First-principles data

At the GGA-PBEsol level, alpha-Zr (+1% [11-20] uniaxial strain) shows an atomic volume of 22.5 Å³/atom. Measurements on unstrained Zr (P63/mmc) find a volume of 23.28 Å³/atom (diffraction).

According to GGA-PBEsol, AgMn2Te4 (space group No. 227) has a mass per unit volume of 6.773 g/cm^3, a mean nearest-neighbour (NN) spacing of 2.680 Å, a cell length a of 11.26 Å and a mean bond length between the Mn site and its 6 nearest neighbours of 2.684 Å.